Simulation summary

At the DFT-PBEsol level, hexagonal Na3Sb (space group P63/mmc) (+1.6% biaxial strain in the (0001) plane, other dimensions held) (remark: without LO-TO splitting) shows an ω_max(Γ) of 196 cm⁻¹.
At the DFT-PBEsol level, a sheet of HfZrO4 (-1% uniaxial strain in its plane, at right angles to a shortest lattice vector) (remark: without LO-TO splitting) shows an ω_max(Γ) of 646 cm⁻¹.
According to PET-OMat-S+D3(BJ) (machine-learned potential), gamma-InSe (space group R3m) (+1% uniaxial strain along [0001]) (remark: without LO-TO splitting) has an ω_max(Γ) of 221 cm⁻¹. As measured, unstrained InSe (gamma (layered), R3m) has a highest zone-centre phonon of 227 cm⁻¹ (Raman).
At the MACE-MPA-0 (machine-learned potential) level, hexagonal ordered TaAs0.5P0.5 (space group P-6m2, No. 187) (remark: without LO-TO splitting) shows an ω_max(Γ) of 264 cm⁻¹.
According to MACE-MPA-0 (machine-learned potential), rhombohedral Al3 Cu2 O8 Sc1 (space group R-3m, No. 166) (remark: without LO-TO splitting) has an ω_max(Γ) of 648 cm⁻¹.
According to rVV10, rhombohedral CrCl3 (remark: without LO-TO splitting) has an ω_max(Γ) of 351 cm⁻¹.
At the DFT-PBE level, trigonal Cd2 Mg1 O3 (space group P-3m1, No. 164) ((0001)-plane biaxial strain: +1%) (remark: without LO-TO splitting) shows an ω_max(Γ) of 471 cm⁻¹.
According to MACE-MPA-0 (machine-learned potential), rhombohedral Cd6 S4 Se1 Te1 (space group R3, No. 146) (remark: without LO-TO splitting) has an ω_max(Γ) of 253 cm⁻¹.
According to MEAM (force field), rock-salt NbC (space group Fm-3m) (remark: without LO-TO splitting) has an ω_max(Γ) of 530 cm⁻¹. Experimentally, NbC (Fm-3m) has a zone-centre TO phonon of 17 THz, or 567 cm⁻¹ (zone-centre optical mode, TO and LO not distinguished).
According to PET-OMat-S (machine-learned potential), rock-salt LaO (space group Fm-3m) (remark: without LO-TO splitting) has an ω_max(Γ) of 310 cm⁻¹.
At the MACE-MPA-0 (machine-learned potential) level, CaF2-type NiSi2 ((001)-plane biaxial strain: -0.75%) (remark: without LO-TO splitting) shows an ω_max(Γ) of 277 cm⁻¹.
According to PBE+D4, rhombohedral ordered Cd0.5Zn0.5O (space group R3m, No. 160) (remark: without LO-TO splitting) has an ω_max(Γ) of 532 cm⁻¹.
At the DFT-PBEsol level, α-WSi2 (remark: without LO-TO splitting) shows an ω_max(Γ) of 446 cm⁻¹. When WSi2 (I4/mmm) is measured, the highest zone-centre phonon is 450 cm⁻¹ (film, Raman scattering).
At the SevenNet-l3i5 (machine-learned potential) level, monoclinic Co2 Mn3 Pt5 (space group P2/m, No. 10) (remark: without LO-TO splitting) shows an ω_max(Γ) of 275 cm⁻¹.
According to DFT-r2SCAN, rhombohedral Bi1 Li1 O3 (space group R-3, No. 148) (remark: without LO-TO splitting) has an ω_max(Γ) of 563 cm⁻¹.
At the rigid-ion Morse (force field) level, wurtzite MgO ((11-20) plane strained biaxially by +3%, remaining dimensions unchanged) (remark: without LO-TO splitting) shows an ω_max(Γ) of 579 cm⁻¹. As measured, unstrained MgO (rocksalt, Fm-3m) has a highest zone-centre phonon of 396 cm⁻¹ (single crystal, 300 K, infrared spectroscopic ellipsometry).
According to PET-OMat-S (machine-learned potential), cubic H2 La1 (space group Fm-3m, No. 225) (at the lattice parameters of LuH2) (remark: without LO-TO splitting) has an ω_max(Γ) of 1349 cm⁻¹.
According to DFT-PBEsol, trigonal ordered In0.5Ga0.5N (space group P3m1, No. 156) (-1% [11-20] uniaxial strain) (remark: without LO-TO splitting) has an ω_max(Γ) of 649 cm⁻¹.
According to PET-MAD-S 1.6 (machine-learned potential), tetragonal La1 Pt4 Sn4 Y1 (space group P4mm, No. 99) (remark: without LO-TO splitting) has an ω_max(Γ) of 216 cm⁻¹.
According to CHGNet 0.3.0 (machine-learned potential), trigonal As1 Cd2 Cl1 (space group P3m1, No. 156) ((0001)-plane biaxial strain: -1.2%) (remark: without LO-TO splitting) has an ω_max(Γ) of 157 cm⁻¹.
At the PET-OMat-S (machine-learned potential) level, orthorhombic Cd2 H4 Ni1 (space group Cmmm, No. 65) (remark: without LO-TO splitting) shows an ω_max(Γ) of 1810 cm⁻¹.
At the GFN1-xTB (tight binding) level, trigonal ordered Ge0.75Si0.25 (space group P3m1, No. 156) ((0001)-plane biaxial strain: -0.75%) (remark: without LO-TO splitting) shows an ω_max(Γ) of 333 cm⁻¹.
At the GFN1-xTB (tight binding) level, zinc-blende InN (uniaxial strain ∥ [111]: +2%, transverse dimensions constant) (remark: without LO-TO splitting) shows an ω_max(Γ) of 416 cm⁻¹. Experiment gives InN (F-43m) a highest zone-centre phonon of 457 cm⁻¹ (film, Raman scattering).
At the DFT-PBEsol level, cubic Ge1 Hf1 (space group Fm-3m, No. 225) (remark: without LO-TO splitting) shows an ω_max(Γ) of 228 cm⁻¹.
At the DFT-PBE level, SrMg2As2 (space group P-3m1) (remark: without LO-TO splitting) shows an ω_max(Γ) of 262 cm⁻¹.
According to DFT-PBEsol, double perovskite Ba2ZnWO6 (-2.4% [110] uniaxial strain) (remark: without LO-TO splitting) has an ω_max(Γ) of 821 cm⁻¹. Measurements on unstrained Ba2ZnWO6 (Fm-3m) find a highest zone-centre phonon of 822 cm⁻¹ (powder, Raman).
According to MACE-MPA-0 (machine-learned potential), alpha2-Ti3Al ((0001)-plane biaxial strain: -1.5%) (remark: without LO-TO splitting) has an ω_max(Γ) of 271 cm⁻¹.
At the DFT-PBE level, orthorhombic Mg1 S1 Se1 Zn1 (space group Pmm2, No. 25) (-1% [001] uniaxial strain) (remark: without LO-TO splitting) shows an ω_max(Γ) of 334 cm⁻¹.
According to DFT-r2SCAN, monoclinic Fe1 Ru1 Se2 Te2 (space group P2/m, No. 10) ((100)-plane biaxial strain: +1%) (remark: doubtful; without LO-TO splitting) has an ω_max(Γ) of 289 cm⁻¹.
According to MACE-MPA-0 (machine-learned potential), rhombohedral Mg1 O2 Pd1 (space group R-3m, No. 166) (remark: without LO-TO splitting) has an ω_max(Γ) of 420 cm⁻¹.
At the DFT-PBEsol level, delafossite CuInO2 (space group R-3m, No. 166) ((0001) plane strained biaxially by -3%, remaining dimensions unchanged) (remark: without LO-TO splitting) shows an ω_max(Γ) of 702 cm⁻¹. When unstrained CuInO2 (3-layer polytype, R-3m) is measured, the highest zone-centre phonon is 678 cm⁻¹ (powder, Raman).
At the DFT-PBE level, rhombohedral Pb1 S2 Sn1 (space group R-3m, No. 166) (at the lattice parameters of PbSnSe2) (remark: without LO-TO splitting) shows an ω_max(Γ) of 197 cm⁻¹.